Computed values

As measured, undoped GdAlO3 (Pnma) has an optical gap of 7.08 eV (host exciton energy).
Task: estimate the DD-PBE0 result for As substituting for Al in GdAlO3 perovskite (Pnma) (1 in 8) (remark: doubtful).
Answer: computed widest gap near the Fermi level 5.136 eV